Rb3Mo2I9 (R3m); r2SCAN meta-GGA; largest atomic moment 2.24 μB; magnetisation 0.00 T
Cr<sub>2</sub>MoTe<sub>6</sub> (P3m1); r2SCAN meta-GGA; largest atomic moment 2.88 μB; magnetisation 0.00 T; size of the spin polarisation at Fermi level 0.0 %; lead of parallel spins over the best other order -15 meV per magnetic atom
Zr3Se2Br6 (P-3m1); r²SCAN+rVV10; largest atomic moment 0.18 μB; magnetisation 0.00 T; size of the spin polarisation at Fermi level 0.0 %; lead of parallel spins over the best other order -4 meV per magnetic atom
NiO(OH) (P21/m); r²SCAN+U; largest atomic moment 1.65 μB; magnetisation 0.34 T; lead of parallel spins over the best other order 4 meV per magnetic atom
manganese silicon nitride (Pna2<sub>1</sub>); r2SCAN meta-GGA; largest atomic moment 3.86 μB; magnetisation 0.00 T; lead of parallel spins over the best other order -264 meV per magnetic atom
AuF<sub>8</sub>Sn (C2/m); r2SCAN meta-GGA; largest atomic moment 0.46 μB; magnetisation 0.00 T; lead of parallel spins over the best other order -8 meV per magnetic atom
CrMnB8 (P2/m); r2SCAN meta-GGA; largest atomic moment 0.73 μB; magnetisation 0.13 T; size of the spin polarisation at Fermi level 9 %; lead of parallel spins over the best other order 2 meV per magnetic atom
BrEuO<sub>4</sub>Sb<sub>2</sub> (P4/mmm); r2SCAN meta-GGA (remark: the magnetic order is undecided); largest atomic moment 6.01 μB; magnetisation 0.00 T; size of the spin polarisation at Fermi level 0.0 %; lead of parallel spins over the best other order -2 meV per magnetic atom
iron trifluoride (P6<sub>3</sub>22); r2SCAN meta-GGA; largest atomic moment 3.99 μB; magnetisation 0.00 T; lead of parallel spins over the best other order -166 meV per magnetic atom [expt.: FeF3 (R-3c): saturation magnetisation 0.004 T (300 K, weak net moment of antiferromagnet); FeF3 (pyrochlore, Fd-3m): ordered moment 3.32 μB (for Fe, neutron diffraction)]
Ba<sub>2</sub>KO<sub>6</sub>Os (P2<sub>1</sub>/c); r2SCAN meta-GGA (remark: the magnetic order is undecided); largest atomic moment 0.42 μB; magnetisation 0.07 T; size of the spin polarisation at Fermi level 100 %; lead of parallel spins over the best other order 2 meV per magnetic atom
Cl<sub>6</sub>GdNaRb<sub>2</sub> (P2<sub>1</sub>/c); r2SCAN meta-GGA (remark: the magnetic order is undecided); largest atomic moment 6.94 μB; magnetisation 0.27 T; lead of parallel spins over the best other order 0.0 meV per magnetic atom
Ca<sub>2</sub>GdO<sub>6</sub>Ru (C2/m); r2SCAN meta-GGA; largest atomic moment 6.81 μB; magnetisation 0.00 T; lead of parallel spins over the best other order -32 meV per magnetic atom
MnNbO<sub>4</sub> (I4<sub>1</sub>md); r²SCAN+rVV10; largest atomic moment 3.28 μB; magnetisation 0.70 T; lead of parallel spins over the best other order 17 meV per magnetic atom
Fe<sub>3</sub>GeO<sub>6</sub> (R3); r²SCAN+rVV10 (remark: the magnetic order is undecided); largest atomic moment 3.75 μB; magnetisation 0.00 T; lead of parallel spins over the best other order -117 meV per magnetic atom
Ba<sub>6</sub>Fe<sub>3</sub>Ge<sub>5</sub>Po<sub>5</sub> (R-3m); r2SCAN meta-GGA (remark: the magnetic order is undecided); largest atomic moment 2.61 μB; magnetisation 0.14 T; size of the spin polarisation at Fermi level 31 %; lead of parallel spins over the best other order 0.0 meV per magnetic atom
Co<sub>3</sub>Ni<sub>3</sub>Pt<sub>2</sub> (R-3m); r2SCAN meta-GGA; largest atomic moment 2.08 μB; magnetisation 1.10 T; size of the spin polarisation at Fermi level 64 %; lead of parallel spins over the best other order 106 meV per magnetic atom
CePtSi<sub>3</sub> (I4mm); r2SCAN meta-GGA; largest atomic moment 0.91 μB; magnetisation 0.12 T; size of the spin polarisation at Fermi level 43 %; lead of parallel spins over the best other order 3 meV per magnetic atom
copper(III) fluoride (I4/mcm); r2SCAN meta-GGA; largest atomic moment 1.09 μB; magnetisation 0.00 T; lead of parallel spins over the best other order -385 meV per magnetic atom
La<sub>2</sub>Ni<sub>15</sub>Rh<sub>2</sub> (R-3m); r2SCAN meta-GGA; largest atomic moment 0.67 μB; magnetisation 0.45 T; size of the spin polarisation at Fermi level 64 %; lead of parallel spins over the best other order 39 meV per magnetic atom
scheelite-type yttrium chromate(V); r2SCAN meta-GGA (remark: the magnetic order is undecided); largest atomic moment 0.78 μB; magnetisation 0.17 T; size of the spin polarisation at Fermi level 100 %; lead of parallel spins over the best other order 1 meV per magnetic atom
SrMnZnGe2 (I-4m2); r2SCAN meta-GGA; largest atomic moment 3.83 μB; magnetisation 0.45 T; size of the spin polarisation at Fermi level 41 %; lead of parallel spins over the best other order 9.8 meV per magnetic atom
As<sub>3</sub>Mn<sub>4</sub>Sb (P-6m2); r2SCAN meta-GGA; largest atomic moment 3.79 μB; magnetisation 1.17 T; size of the spin polarisation at Fermi level 7 %; lead of parallel spins over the best other order 34 meV per magnetic atom
GaNb<sub>4</sub>Se<sub>4</sub>Te<sub>4</sub> (F-43m); DFT (PBE); largest atomic moment 0.14 μB; magnetisation 0.03 T; size of the spin polarisation at Fermi level 70 %; lead of parallel spins over the best other order 1 meV per magnetic atom
GeLi<sub>2</sub>MnO<sub>4</sub> (Pc); r2SCAN meta-GGA; largest atomic moment 3.98 μB; magnetisation 0.00 T; lead of parallel spins over the best other order -4 meV per magnetic atom
NiTi<sub>2</sub> (I4/mcm); r2SCAN meta-GGA; largest atomic moment 0.04 μB; magnetisation 0.03 T; size of the spin polarisation at Fermi level 3 %; lead of parallel spins over the best other order 0.0 meV per magnetic atom
BaFe<sub>2</sub>Se<sub>4</sub> (I4/m); r2SCAN meta-GGA; largest atomic moment 3.27 μB; magnetisation 0.00 T [expt.: ordered moment 2.09 μB (for Fe, 2 K, neutron powder diffraction)]
Co<sub>2</sub>O<sub>6</sub>SrTh (P1); r²SCANh; largest atomic moment 2.95 μB; magnetisation 0.00 T; lead of parallel spins over the best other order -14 meV per magnetic atom
Al<sub>2</sub>Ge<sub>2</sub>Sc<sub>3</sub>Ti<sub>3</sub> (P2<sub>1</sub>/m); DFT (PBE); largest atomic moment 0.42 μB; magnetisation 0.00 T; size of the spin polarisation at Fermi level 0.0 %; lead of parallel spins over the best other order -8 meV per magnetic atom
Cu<sub>2</sub>F<sub>7</sub>Na<sub>2</sub> (C2/c); r2SCAN meta-GGA; largest atomic moment 1.02 μB; magnetisation 0.00 T; size of the spin polarisation at Fermi level 0.0 %; lead of parallel spins over the best other order -17 meV per magnetic atom
Ca<sub>4</sub>MnS<sub>5</sub> (R-3m); r2SCAN meta-GGA; largest atomic moment 4.47 μB; magnetisation 0.00 T; lead of parallel spins over the best other order -2 meV per magnetic atom
N<sub>4</sub>NiTi<sub>3</sub> (P2<sub>1</sub>/m); r2SCAN meta-GGA (remark: the magnetic order is undecided); largest atomic moment 0.77 μB; magnetisation 0.00 T; size of the spin polarisation at Fermi level 0.0 %; lead of parallel spins over the best other order -2 meV per magnetic atom
F<sub>6</sub>NiPdRb<sub>2</sub> (P4/mmm); HSE06 hybrid DFT; largest atomic moment 1.74 μB; magnetisation 0.00 T